Rb in Im-3m, -0.8% biaxial strain in the (001) plane | DFT (r2SCAN) | DOS within ~0.2 eV of EF: 0.827 states/eV per atom | average electron speed at the Fermi level: 8.180 10⁵ m/s | direction-averaged Drude plasma frequency: 3.814 eV | in-plane Drude plasma frequency: 3.814 eV | Drude plasma energy ħω_p along the c axis: 3.813 eV | ρ × λ (directional average): 26.55 10⁻¹⁶ Ω m²; vs experiment: unstrained Rb (Im-3m): plasma energy 3.65 eV (from optical plasma edge, core polarisation neglected)
TaBe2 in Fd-3m | DFT (PBEsol) | DOS within ~0.2 eV of EF: 0.645 states/eV per atom | direction-averaged Drude plasma frequency: 3.212 eV | ρ × λ (directional average): 16.25 10⁻¹⁶ Ω m²
tetragonal NbWGe₄ in P4/mmm | LDA (VWN) | DOS within ~0.2 eV of EF: 0.310 states/eV per atom
L11 PtCu, under 3 GPa pressure | DFT (PBE) | DOS within ~0.2 eV of EF: 0.425 states/eV per atom | average electron speed at the Fermi level: 7.421 10⁵ m/s
body-centered cubic Na, -1% equibiaxial strain in (110) | rVV10 | DOS within ~0.2 eV of EF: 0.441 states/eV per atom | average electron speed at the Fermi level: 10.93 10⁵ m/s | direction-averaged Drude plasma frequency: 6.192 eV | ρ × λ (directional average): 13.51 10⁻¹⁶ Ω m²; vs experiment: unstrained Na (Im-3m): plasma energy 5.7 eV (Drude fit to optical data)
cubic TaNb₂ in Fd3̄m, at the lattice parameters of TaV₂ | DFT (PBEsol) | DOS within ~0.2 eV of EF: 0.534 states/eV per atom | direction-averaged Drude plasma frequency: 5.321 eV | ρ × λ (directional average): 11.14 10⁻¹⁶ Ω m²
cubic ordered Hf₀.₇₅Ti₀.₂₅N in Pm3̄m | LDA (VWN) | DOS within ~0.2 eV of EF: 0.368 states/eV per atom
hexagonal PdTe, uniaxial [0001] strain of -3.6% | PBEsol+SOC | DOS within ~0.2 eV of EF: 0.522 states/eV per atom | average electron speed at the Fermi level: 5.592 10⁵ m/s